DFT results

NiRhAs (space group Pnma) was studied in DFT (r2SCAN), where its magnetic moment per atom equals 0.00 μB per atom.
EuPd2Si2 (space group I4/mmm) was studied in DFT (r2SCAN), where its magnetic moment per atom equals 0.00 μB per atom.
Within r2SCAN+rVV10, LiV₆Se₈ (space group P1) (remark: the magnetic order is undecided) is found to have a magnetic moment per atom of 0.21 μB per atom.
Nb₅In (space group P4/mmm) was studied in DFT (r2SCAN), where its magnetic moment per atom equals 0.00 μB per atom.
Within r2SCAN+U, NiTiO3 (space group R3c) is found to have a magnetic moment per atom of 0.00 μB per atom. In experiments on NiTiO3 (R-3), the saturation moment per atom is 0.446 μB (in a saturating field, 1.5 K, pulsed-field magnetisation).
Ca₃SiO (space group Pnma) was studied in DFT (r2SCAN), where its magnetic moment per atom equals 0.00 μB per atom.
Mn2Os(CN)6 (space group P-31m) was studied in DFT (r2SCAN), where its magnetic moment per atom equals 0.00 μB per atom.
cubic perovskite lead(II) titanate was studied in r2SCANh, where its magnetic moment per atom equals 0.00 μB per atom.
Within r2SCAN+rVV10, LaPdSb (space group P6₃/mmc) is found to have a magnetic moment per atom of 0.00 μB per atom.
Within DFT (r2SCAN), Tm2TiO5 (space group Pnma) (remark: 4f moments left out) is found to have a magnetic moment per atom of 0.00 μB per atom.
tungsten(IV) sulfide (space group R3m) was studied in HSE06+D3, where its magnetic moment per atom equals 0.00 μB per atom.
Gd₃As₂Te (space group P3̄m1) was studied in r2SCAN+rVV10 (remark: the magnetic order is undecided), where its magnetic moment per atom equals 0.00 μB per atom.
Within DFT (r2SCAN), Mn6N5 (space group C2/m) is found to have a magnetic moment per atom of 0.00 μB per atom.
Within r2SCAN+rVV10, orthorhombic chromium(III) vanadate (space group Cmcm) is found to have a magnetic moment per atom of 0.00 μB per atom.
Within DFT (r2SCAN), ZrFe₆Ge₆ (space group P6/mmm) is found to have a magnetic moment per atom of 0.00 μB per atom.
Within r2SCAN+U+rVV10, 1:1 nickel phyllosilicate (space group P31m) (remark: the magnetic order is undecided) is found to have a magnetic moment per atom of 0.33 μB per atom.
Ir₄BeGa₃ (space group P4/mmm) was studied in DFT (r2SCAN), where its magnetic moment per atom equals 0.00 μB per atom.
Zr7Pd3 (space group P4/mmm) was studied in DFT (r2SCAN), where its magnetic moment per atom equals 0.00 μB per atom.
Within DFT (r2SCAN), hexagonal rhenium diboride (space group P6₃/mmc) is found to have a magnetic moment per atom of 0.00 μB per atom.
Within r2SCAN+rVV10, wurtzite aluminium arsenide (space group P6₃mc) is found to have a magnetic moment per atom of 0.00 μB per atom.
Within r2SCAN+D4, Sb3TeSe2 (space group P-3m1) is found to have a magnetic moment per atom of 0.00 μB per atom.
Gd₂Rh₂Pb (space group Cmmm) was studied in r2SCAN+rVV10 (remark: the magnetic order is undecided), where its magnetic moment per atom equals 0.00 μB per atom.
Y₄SbTe₃ (space group Cmmm) was studied in DFT (r2SCAN), where its magnetic moment per atom equals 0.00 μB per atom.
Within r2SCAN+U, Zr₁₅VO₃₂ (space group P1) (remark: the magnetic order is undecided) is found to have a magnetic moment per atom of 0.02 μB per atom.